tetragonal indium(II) telluride, at a pressure of 8 GPa by DFT (PBE) (remark: doubtful: the k-mesh, or the interpolation on it, may be too coarse) => volumetric change -21.07 %
ordered Sn0.5Si0.5O2 (space group P2_1, no. 4), ε_biax = +2% in the (001) plane by HSE06@PBE => calculated minimum direct band gap 4.988 eV
PbZrO2I2 (space group P4mm, no. 99) by DFT (PBE) => CBM effective mass 0.84 m_e
Zr2Rh4AlPb (space group R-3m) by DFT (r2SCAN) => mean density of states in a window of roughly ±0.2 eV centred on EF 0.570 states/eV per atom
AsF5 (space group I4/m) by PBE+D3(BJ) => volume 14.3 Å^3/atom [measured: AsF5 (P63/mmc): volume = 15.42 Å³/atom (diffraction)]
ordered Zr0.5Ti0.5CoSb (space group P-4m2, no. 115) by PET-OMat-S+D3(BJ) (machine-learned potential) => wavenumber of the lowest-lying optical phonon at the Brillouin zone centre (negative if imaginary) 108.8 1/cm
rock-salt AgCl (space group Fm-3m), +1% biaxial strain in the (001) plane, other dimensions held by TASK => CBM effective mass 0.31 m_e [measured: unstrained AgCl (Fm-3m): electron mass = 0.431 m_e (polaron mass, cyclotron resonance)]
CdS (space group P63mc), on the lattice of CdSe by DFT (PBE) => calculated minimum direct band gap 0.778 eV [measured: unstrained CdS (P63mc): band gap = 2.58 eV (at 1.3 K)]